Calculated properties

Ruddlesden-Popper Sr2TiO4 (No. 139) by LAK -> computed lowest direct band-gap energy E_dir 2.790 eV
HfSiO4 (No. 119), -1.5% biaxial strain in the (001) plane by DFT-LDA -> computed lowest direct band-gap energy E_dir 3.943 eV
4H-SiC (No. 186), -0.5% biaxial strain in the (10-10) plane by GGA-PBEsol -> computed lowest direct band-gap energy E_dir 3.221 eV [experiment: unstrained SiC (cubic, F-43m): smallest direct gap 6.0 eV (300 K)]
Li4GeO4 (No. 2), on the lattice of Li4SiO4 by PBE0@PBE -> computed lowest direct band-gap energy E_dir 6.816 eV
In4Al3P3As4 (R3m) by GGA-PBEsol -> computed lowest direct band-gap energy E_dir 0.438 eV
ordered Si0.25Ge0.75 (No. 8) by HSEsol -> computed lowest direct band-gap energy E_dir 1.038 eV
Al5P4As (Imm2), -3% uniaxial strain along [100], other dimensions held by HSE06@PBE -> computed lowest direct band-gap energy E_dir 1.866 eV
cubic antiperovskite Sr3NBi by WC -> computed lowest direct band-gap energy E_dir 0.215 eV [experiment: band gap 0.89 eV (powder, diffuse reflectance)]
SnO (No. 31), at 3 GPa by HSE06 hybrid DFT -> computed lowest direct band-gap energy E_dir 2.464 eV [experiment: SnO (P4/nmm) at ambient pressure: smallest direct gap 2.27 eV]
ordered ZnS0.75Se0.25 (No. 156), +0.5% biaxial strain in the (0001) plane by GLLB-SC -> computed lowest direct band-gap energy E_dir 2.903 eV
rock salt PbTe (No. 225) by GW (G0W0 from PBE) -> computed lowest direct band-gap energy E_dir 0.947 eV [experiment: smallest direct gap 0.32 eV (rocksalt, 300 K, direct)]
Mo4SSe7 (Pm), -1.5% biaxial strain in the (001) plane by DFT-LDA -> computed lowest direct band-gap energy E_dir 0.998 eV
Zn3In2S6 (P3m1), +3.6% biaxial strain in the (0001) plane by PBE+D3 -> computed lowest direct band-gap energy E_dir 0.507 eV [experiment: unstrained Zn3In2S6 (P3m1): band gap 2.8 eV (optical absorption)]
NaAlAsI (No. 69), +0.5% biaxial strain in the (010) plane by GGA-PBEsol -> computed lowest direct band-gap energy E_dir 1.270 eV
Sc2BiO4I (No. 123) by mBJ -> computed lowest direct band-gap energy E_dir 3.196 eV
KBr (No. 221) by HSE06@PBE -> computed lowest direct band-gap energy E_dir 5.415 eV [experiment: KBr (Fm-3m): band gap 7.4 eV]
MgCdSSe (No. 25), -3% biaxial strain in the (001) plane, other dimensions held by GW (G0W0 from PBE) -> computed lowest direct band-gap energy E_dir 2.972 eV
CdGe2I6 (No. 164), +0.75% shear strain between [11-20] and [1-100] by rev-vdW-DF2 -> computed lowest direct band-gap energy E_dir 2.012 eV
Li3VO4 (Pmn21), +1.5% biaxial strain in the (001) plane by GGA-PBE -> computed lowest direct band-gap energy E_dir 3.916 eV [experiment: unstrained Li3VO4 (Pmn21): optical gap 3.87 eV (single crystal, UV-visible transmission edge)]
HfSn2S5Se, 2D sheet, -1.2% biaxial strain in its plane by PBE0@PBE -> computed lowest direct band-gap energy E_dir 2.672 eV
4H-Si by HSE06 hybrid DFT -> computed lowest direct band-gap energy E_dir 2.087 eV [experiment: Si (Fd-3m): smallest direct gap 3.5 eV (approximate value)]
HfSnS2Se2, 2D sheet, +1.5% uniaxial strain in its plane, at right angles to a shortest lattice vector by HSE06 hybrid DFT -> computed lowest direct band-gap energy E_dir 1.035 eV
NaLi2CuO2 (I4mm), +3% biaxial strain in the (001) plane by HSE06 hybrid DFT -> computed lowest direct band-gap energy E_dir 4.407 eV
ordered Si0.625Ge0.375 (No. 215), at 2 GPa by LAK -> computed lowest direct band-gap energy E_dir 1.074 eV
Tl3AsS3 (No. 160), -2% biaxial strain in the (11-20) plane by HSE06@PBE -> computed lowest direct band-gap energy E_dir 1.353 eV
ZnO (P42/mnm) by LDA (VWN) -> computed lowest direct band-gap energy E_dir 0.737 eV [experiment: ZnO (wurtzite, P63mc): band gap 3.37 eV (bulk)]
CdSiCS (No. 156), -1% uniaxial strain along [0001] by PW91 -> computed lowest direct band-gap energy E_dir 1.119 eV
MgAl2SiO6 (P-3m1), -3% biaxial strain in the (0001) plane by r²SCAN0 -> computed lowest direct band-gap energy E_dir 5.370 eV
ZnSe, -4.5% biaxial strain in the (001) plane by GW (G0W0 from PBEsol) -> computed lowest direct band-gap energy E_dir 2.061 eV [experiment: unstrained ZnSe (cubic, F-43m): band gap 2.67 eV (300 K)]
WSSe, 2D sheet, +1.6% biaxial strain in its plane by HSE06@PBE -> computed lowest direct band-gap energy E_dir 1.987 eV
GaTaC2 (No. 186) by HSE06 hybrid DFT -> computed lowest direct band-gap energy E_dir 1.945 eV
Ba2ZrTiO6 (No. 123), +3% uniaxial strain along [110], other dimensions held by PBE0 -> computed lowest direct band-gap energy E_dir 4.012 eV